Calculated properties

When spinel cadmium gallium oxide (space group Fd-3m, no. 227) is calculated with DSH, the computed lowest direct band-gap energy E_dir is 4.608 eV. In experiments on it, the band gap is 3.5 eV (powder, diffuse reflectance).
We ran TM on monoclinic Lu5Y3O4 (space group C2, no. 5) and found that its density of states within about 0.4 eV of the Fermi energy is 0.613 states/eV per atom.